* B2 TiFe: r²SCAN, at 300 K with vibrations equilibrium volume at 300 K (r2SCAN + phonons) 12.77 Å³ per atom [expt.: volume = 13.18 Å³/atom (diffraction)]
* BaNi4O8 in R-3m: HSE06 calculated energy gap 1.65 eV
* AlTiN2 in R-3m: PBEsol+DMFT at 600 K share of the density of states projected onto magnetic ions at the poorer gap edge in dynamical mean-field theory (0 if there is no gap or a wide band sets it) 0.00 %
* In2 Y3 Zn1 in P4/mmm: PBEsol magnetic moment 0.00 Bohr magnetons per atom
* Ca1 Cr1 O5 P1 in C2/c: r²SCAN+U shear modulus μ 54 GPa, modulus of elasticity 143 GPa
* Hf3 O10 Sr4 in I4/mmm: HSE06 calculated energy gap 5.29 eV
* Cd1 Fe1 in P6/mmm: r2SCAN compression modulus 82 GPa
* Si1 Ta2 in I4/mcm, (332) slab: r2SCAN vacuum work function 4.31 eV
* Mo2 O6 V1 in P4₂/mnm: r²SCAN+U (remark: not an altermagnet) maximum spin polarization of the current over all directions 0.00 %, largest altermagnetic band splitting 0.00 eV, mean altermagnetic band splitting 0.000 eV
* (NH₄)₂Cu(C₂O₄)₂ in P2₁/c: r²SCAN+rVV10 compression modulus 27 GPa
* Ba1 Nb2 O11 P2 in R-3m: r2SCAN magnetic moment 0.00 Bohr magnetons per atom
* SrMgFe4O7 in Cc: r²SCAN+U calculated energy gap 1.63 eV
* Ba1 Cu1 F1 Te1 in P4/nmm: r²SCAN+rVV10 V/N 22.5 Å³ per atom
* S3 Tl2 in Cc: r²SCAN+rVV10 magnetic moment 0.00 Bohr magnetons per atom
* C1 F1 K2 O3 Rb1 in C2: r2SCAN V/N 16.9 Å³ per atom
* hexagonal LiBH4 in P63mc: diffusion Monte Carlo on cohesion (with LDA's fixed nodes, against r²SCAN) DMC correction to E_coh 0.00 eV atom⁻¹
* F4 Na1 Ti1 in Pbcn: r²SCAN+U+rVV10 compression modulus 56 GPa
* Sm2RhGe2 in C2/m, (001) surface: r2SCAN surface energy σ 1.08 J m⁻²
* Mo1 O2 Sn1 in C2/m: r2SCAN V/N 14.7 Å³ per atom
* Er1 Fe1 Ir1 in Imma: r2SCAN compression modulus 158 GPa
* In1 S3 Sc1 in Cmc2₁, (010) slab: r2SCAN surface energy σ 0.04 J m⁻²
* Na2 Pt1 S2 in Cmc2₁, light: 405, lifetime: 1, gap: G0W0, bands: semilocal: G0W0@r²SCAN, with r²SCAN's spin-orbit correction calculated band-gap energy (E_g) in the PV cell 2.62 eV
* Al1 In1 O2 in R-3m: r²SCAN+rVV10 ρ 6.21 g/cm3, formation energy ΔE_cp relative to the most competing phases 60 meV per atom, cohesive energy E_c 5.47 eV atom⁻¹, DOS(E_F) 0.00 per eV per atom
* B1 Gd1 Ni4 in P6/mmm: PBEsol+DMFT at 600 K with a fixed double counting, paramagnetic energy gap from paramagnetic DMFT 0.0 eV, mass enhancement m*/m from DFT+DMFT 1.31, DMFT Sommerfeld coefficient C_el/T per formula unit 6.1 mJ/(mol K²), max. local √⟨m_z²⟩ (DMFT) 1.04 Bohr magnetons, largest long-lived local moment along one axis in paramagnetic DMFT 0.09 Bohr magnetons